Simulation summary

- Hf<sub>3</sub>S<sub>5</sub>Se, nanosheet, ε<sub>biax</sub> = -0.75% in plane: PET-OMAD-S+D3(BJ) (machine-learned potential) lowest optical-branch frequency at the BZ center (negative for an imaginary mode) 47.94 1/cm
- NaGeVO<sub>5</sub> in C2/c: PBE+U average volume per atom 12.1 Å³ per atom
- ordered In<sub>0.5</sub>GaAl<sub>0.5</sub>Se<sub>3</sub> in R3, under biaxial strain of +1.6% in the (0001) plane, other dimensions fixed: PET-MAD-S 1.6 (machine-learned potential) E<sub>strain</sub> 6.077 meV/atom, mean in-plane stress σ<sub>∥</sub> (positive = tensile) 2.643 GPa
- ScBiH<sub>6</sub> in Fm-3m: DFT-PBEsol bulk modulus B 39 GPa
- cubic BaCl2 in Fm-3m: GW (G₀W₀@PBE) theoretical minimum direct band gap 7.968 eV
- ordered PbS<sub>0.5</sub>Se<sub>0.5</sub>, nanosheet, uniaxial Δa/a<sub>0</sub> = +4%, with a the shortest lattice vector: DFT (LDA) (remark: doubtful) ionization potential (IP) 4.54 eV
- TaY<sub>2</sub>SbO<sub>8</sub> in Cm: DFT-PBE formation energy -2.72 eV atom⁻¹
- CsCl-type RuSi in Pm-3m: DFT-PBEsol (remark: doubtful: it includes the strain energy of another functional's geometry) energy difference ΔE with respect to the P213 phase -13.04 meV/atom
- Ta3Mn8Al in P3m1: DFT-PBE max. atomic spin moment m<sub>s</sub> 1.030 Bohr magnetons
- rutile SnO2 in P42/mnm, +1% biaxial strain in the (110) plane: rigid-ion Morse (force field) E<sub>strain</sub> 3.746 meV/atom, mean in-plane stress σ<sub>∥</sub> (positive = tensile) 4.899 GPa
- FeB-type YNi in Pnma: r2SCAN+rVV10 (remark: doubtful: it includes the strain energy of another functional's geometry) formation energy -0.39 eV atom⁻¹
- Se in Pm-3m, initial space group: Pm-3m: DFT (LDA) average volume per atom 21.3 Å³ per atom [expt.: Se (P21/c): volume = 28.47 Å³/atom (173 K, diffraction)]
- ZnSiN<sub>2</sub> in R3m, (0001) plane strained biaxially by +1.6%: PBE+D3(BJ) theoretical minimum direct band gap 0.548 eV
- Al<sub>2</sub>CdS<sub>4</sub> in Fd-3m, same cell size and shape as ZnAl<sub>2</sub>S<sub>4</sub>: WC theoretical minimum direct band gap 2.513 eV [expt.: unstrained Al2CdS4 (tetragonal, I-4): band gap = 4.2 eV (approximate)]
- ferroelectric CsH<sub>2</sub>PO<sub>4</sub>: DFT-PBEsol total (electronic + ionic) dielectric constant 7.6 [expt.: CsH2PO4 (P21/m): static permittivity = 6.15 (285 K, at 9.5 GHz)]
- Sb2CS in R3m: DFT-PBE density of states N(E) averaged over approximately E<sub>F</sub> ± 0.2 eV 0.309 states/eV per atom, mean magnitude of the group velocity on the Fermi surface 7.353 10⁵ m/s
- MoW<sub>2</sub>Si<sub>6</sub> in C2/m: BLYP (remark: doubtful) density of states N(E) averaged over approximately E<sub>F</sub> ± 0.2 eV 0.084 states/eV per atom
- PtSeTe in P3m1, P = 1 GPa: vdW-DF2 (remark: doubtful: it relaxed to a cell whose proportions differ from the given one's by over 8%) lowest optical-branch frequency at the BZ center (negative for an imaginary mode) 113.4 1/cm
- VMo<sub>2</sub>WTe<sub>8</sub> in Pm, (001) plane strained biaxially by +2.4%: DFT (LDA) density of states N(E) averaged over approximately E<sub>F</sub> ± 0.4 eV 0.399 states/eV per atom
- GaIn<sub>5</sub>Sb<sub>6</sub> in C2/m, P = 0.5 GPa: DFT-PBEsol density of states N(E) averaged over approximately E<sub>F</sub> ± 0.4 eV 0.540 states/eV per atom
- CdHf<sub>2</sub> in I4/mmm: DFT-PBE density of states N(E) averaged over approximately E<sub>F</sub> ± 0.2 eV 0.678 states/eV per atom, mean magnitude of the group velocity on the Fermi surface 3.329 10⁵ m/s
- AuIrRb<sub>4</sub>C<sub>4</sub> in P-3m1: MACE-MPA-0 (machine-learned potential) modulus of rigidity (Hill average) 15.68 GPa, VRH-averaged elastic modulus E 41.12 GPa, stiffness matrix element C11 39.47 GPa, stiffness matrix element C12 18.59 GPa, stiffness matrix element C13 5.99 GPa, stiffness matrix element C33 268.4 GPa
- VSrSb<sub>2</sub> in I4/mmm, (110) plane strained biaxially by +1%: DFT-PBEsol lattice parameter along the a axis 4.195 Å, c 23.93 Å, volumetric mass density 6.027 g/cm^3, average nearest-neighbor distance ⟨d<sub>NN</sub>⟩ 2.920 Å, shortest Sb–X distance (X in the first shell) 2.721 Å, maximum first-shell bond length around antimony 2.991 Å
- Cs-I: DFT-PBE VRH-averaged elastic modulus E 1.69 GPa, Poisson's ratio (Voigt–Reuss–Hill average) 0.360 [expt.: Young's modulus = 1.72 GPa (bcc), Poisson's ratio = 0.295 (bcc, 298 K)]